NbMoPt4Si6 in Pm, -0.5% uniaxial strain along [010] by DFT (PBE) → volume 15.2 Å³/atom
BiAlN2 in P4/mmm by MACE-MPA-0 (machine-learned potential) → volume 13.9 Å³/atom
cobalt palladium silicide (Co2Pd3Si10) in I4/mmm, -1.6% biaxial strain in the (001) plane by r2SCAN meta-GGA → volume 14.3 Å³/atom
PbGe2SiS5 in Cm by DFT (PBE) → volume 23.0 Å³/atom
iron tantalum oxide (FeTaO4) in F222 by DFT (PBEsol) → volume 12.2 Å³/atom
sodium lithium chromium oxide (NaLiCrO4) in Cmcm by optB88-vdW → volume 12.7 Å³/atom
Mn2FeNi intermetallic in P4/mmm by MACE-MPA-0 (machine-learned potential) → volume 12.0 Å³/atom
TaVO5 in Pmm2 by DFT (PBE) → volume 13.3 Å³/atom; vs experiment: TaVO5 (Pnma): volume 16.19 Å³/atom (diffraction)
cobalt nickel silicide (CoNiSi4) in R-3m, -2% biaxial strain in the (0001) plane by GFN1-xTB (tight binding) → volume 14.0 Å³/atom
D023 HfAl3, -1% uniaxial strain along [001] by PET-OMat-S (machine-learned potential) → volume 17.1 Å³/atom
ε-TaN in P-62m by DFT (PBE) → volume 11.5 Å³/atom; vs experiment: volume 11.34 Å³/atom (diffraction)
InGaMgO4 in R3m, -3% biaxial strain in the (0001) plane by PET-OMat-S (machine-learned potential) → volume 11.7 Å³/atom
cobalt iodide (CoI2) in C2/m by rVV10 → volume 28.4 Å³/atom
ordered GaTe0.5S0.5 in R-3m, -1% biaxial strain in the (10-10) plane by DFT-LDA → volume 20.6 Å³/atom
WZ GaAs, +1.2% uniaxial strain along [11-20] by Tersoff (force field) → volume 22.7 Å³/atom; vs experiment: unstrained GaAs (F-43m): volume 22.59 Å³/atom (diffraction)
nickel silicide (NiSi) in Pmmn, -4.5% uniaxial strain along [001] by WC → volume 11.2 Å³/atom; vs experiment: unstrained NiSi (Pnma): volume 12.10 Å³/atom (diffraction)
ruthenium tungsten vanadium oxide (Ru2WVO8) in Cmmm by r2SCAN+rVV10 → volume 10.4 Å³/atom
ordered MoS0.5Se1.5 in P3m1, +1.2% uniaxial strain along [0001] by PBE+D3(BJ) → volume 19.2 Å³/atom
Sb3Al3PAs5 in P3m1 by DFT (PBE) → volume 28.9 Å³/atom
layered LiTiS2 in P-3m1 by DFT-LDA → volume 14.8 Å³/atom; vs experiment: volume 16.03 Å³/atom (diffraction)
Hf3GeO8 in R-3 by DFT (PBE) → volume 11.1 Å³/atom
RbSn2P3O12 in R-3, +1.6% uniaxial strain along [0001] by r2SCAN meta-GGA → volume 13.5 Å³/atom; vs experiment: unstrained RbSn2P3O12 (R-3): volume 13.39 Å³/atom (293 K, diffraction)
potassium arsenide (KAs2) in Fd-3m by MACE-MPA-0 (machine-learned potential) → volume 24.2 Å³/atom
titanium silicide (TiSi) in Cmmm, +1.6% uniaxial strain along [001] by DFT-LDA → volume 13.9 Å³/atom
Ni3PdGeSi3 in Pm by DFT (PBEsol) → volume 12.9 Å³/atom
CuIn intermetallic in R-3m by DFT (PBE) → volume 18.5 Å³/atom
strontium zirconium selenide (SrZrSe3) in P63/mmc, at 0.5 GPa by DFT (PBEsol) → volume 26.0 Å³/atom
IrRh2Al intermetallic in P4/mmm by DFT (PBEsol) → volume 13.6 Å³/atom
MnP-type PtSi, +1.2% biaxial strain in the (001) plane by DFT (PBE) → volume 15.6 Å³/atom; vs experiment: unstrained PtSi (Pnma): volume 14.79 Å³/atom (diffraction)
cubic SrTiO3 in Pm-3m by DFT (PBE) → volume 12.2 Å³/atom; vs experiment: volume 11.85 Å³/atom (diffraction)
WMoO6 in P21, -2.25% uniaxial strain along [010] by DFT (PBEsol) → volume 13.6 Å³/atom
scandium oxide (Sc2O3) in R-3c, at 15 GPa by DFT-LDA → volume 10.5 Å³/atom; vs experiment: Sc2O3 (Ia-3) at ambient pressure: volume 11.92 Å³/atom (diffraction)